Simulation summary

MACE-MPA-0 (machine-learned potential) gives Ca2TaTiO6 (calcium tantalum titanium oxide) (Fm-3m, cubic) (remark: without LO-TO splitting) a top zone-centre optical mode of 801 cm-1.

SevenNet-l3i5 (machine-learned potential) gives B20 CoSi (P213, cubic) (remark: without LO-TO splitting) a top zone-centre optical mode of 409 cm-1. Experimentally, it has a highest zone-centre phonon of 423.4 cm⁻¹ (B20 cubic, single crystal, 40 K, inelastic neutron scattering).